Simulation summary

According to PBEsol, Ga3InP2Sb2 (No. 156) (+3% biaxial strain in (0001), no Poisson relaxation) has a density of electronic states g(E) within roughly 0.2 eV on either side of the Fermi level of 0.054 states/eV per atom, a strain-induced change in total energy of 19.78 meV atom⁻¹ and an average in-plane normal stress (+ tensile, − compressive) of 3.847 GPa.
At the PBEsol level, Ba3WO6 (C2/m) shows a ΔHf of -2.75 eV atom⁻¹.
According to PBEsol, Cu2SrSiS4 (No. 121) (biaxially strained by +2.4% in the (001) plane) has an atomic volume of 19.2 Å^3/atom.
At the r2SCAN+D3(BJ) level, Pt3Se4Te2 (No. 156) (uniaxial [11-20] strain of +0.8%) shows a lattice constant a of 3.851 Å, a lattice parameter c of 15.28 Å, a density ρ of 9.735 g cm⁻³, an average nearest-neighbor distance ⟨dNN⟩ of 2.572 Å, a minimum first-shell coordination distance d_min of Se of 2.539 Å and a largest Se–ligand distance in the first coordination shell of 2.573 Å.
At the PBEsol level, In5P2As3 (Imm2) shows an atomic volume of 27.0 Å^3/atom.
According to r2SCAN, Ta2Cu2In (I4/mmm) has a c-axis resistivity scaling figure of merit (ρ0λ) of 11.32 10⁻¹⁶ Ω m².
At the PBEsol level, Hg2AgBSe4 (No. 82) (+1.6% biaxial strain in (001), no Poisson relaxation) shows a lowest zone-center optical phonon frequency (negative if imaginary) of 20.92 1/cm.
At the r2SCAN level, Cs2SiClBr5 (I4mm) shows a lowest zone-center optical phonon frequency (negative if imaginary) of 40.64 1/cm.
According to DD-RSH-CAM, NiZrGe half-Heusler (biaxially strained by +3% in the (001) plane) has a calculated smallest direct gap of 0.804 eV.
In experiments on MgTe (P63mc), the volume is 33.00 Å³/atom (diffraction). At the r2SCAN+D3(BJ)-ATM level, wurtzite MgTe shows an atomic volume of 33.3 Å^3/atom.
At the LAK level, BaCuSn2Ge (I4mm) (remark: doubtful: it includes the strain energy of another functional's geometry) shows an alloy formation enthalpy from the I4mm parent compounds BaCuSn3 and BaCuGe3 of 12.25 meV atom⁻¹.
According to LDA, In3Hg3As2PSe3 (No. 8) (+4.5% biaxial strain in (010), no Poisson relaxation) has a calculated band gap Eg of 0.00 eV.
According to RPA@r2SCAN, CaO (Pm-3m) has an E − E_rocksalt of 502.7 meV atom⁻¹.
According to PBEsol, Zn5S4Se (Cm) has a lowest zone-center optical phonon frequency (negative if imaginary) of 66.58 1/cm.
According to r2SCAN+SOC, CdZn3Hg2S5Se (Cm) has a calculated smallest direct gap of 0.848 eV.
At the r2SCAN level, AuCo2MnN (No. 123) shows a ΔHf of -0.21 eV atom⁻¹.